Calculated properties

compound	space group	system	method	V/N [Å3/atom]	observed
trigonal ordered ZnS0.5Te0.5	P3m1	+1.2% biaxial strain in the (11-20) plane	hybrid DFT (HSE06)	24.7	-
cubic MgAu2Al	Fm-3m	-	PET-MAD-S 1.6 (machine-learned potential)	16.6	-
rhombohedral LaCuZn2	R3m	-	vdW-DF-C09	19.1	-
tetragonal Mg6LaSc	P4/mmm	-	DFT (LDA)	23.0	-
cubic ordered Cd0.25Hg0.75S	P-43m	-	DFT (r2SCAN)	25.9	-
rhombohedral K2B2ZrO6	R-3m	-	DFT-PBEsol	12.8	volume 12.83 Å³/atom (diffraction)
orthorhombic silica	Ibam	-2.4% biaxial strain in the (010) plane	rigid-ion Morse (force field)	11.7	unstrained SiO2 (P3221): volume 12.55 Å³/atom (diffraction)
monoclinic ordered Ba0.5Ca0.5F	C2/m	-	hybrid DFT (HSE06)	26.5	-
rock-salt magnesium selenide	Fm-3m	-1% biaxial strain in the (001) plane	DFT (r2SCAN)	20.1	-
orthorhombic Ca2Fe3CoSi4	C222	-	rVV10	15.4	-
alpha-cristobalite GeO2	P41212	-	DFT (r2SCAN)	14.7	GeO2 (P42/mnm): volume 9.26 Å³/atom (diffraction)
trigonal Mg2HgZn5Se8	P3m1	+1.5% uniaxial strain along [11-20]	DFT-PBEsol	24.1	-